Computed values

MS1 predicts that AlTaTi2C2 (P63mc) has a volume of 12.8 Å³/atom. DFT (r2SCAN) gives D022 TaPd3 (I4/mmm) a volume of 15.2 Å³/atom. Measurements on it find a volume of 15.01 Å³/atom (diffraction). r2SCAN+rVV10 predicts that spinel Ni2GeO4 (ε_biax = +2% in the (001) plane) has a volume of 10.0 Å³/atom. SOGGA gives YMg2As2 (P-3m1) a volume of 21.7 Å³/atom.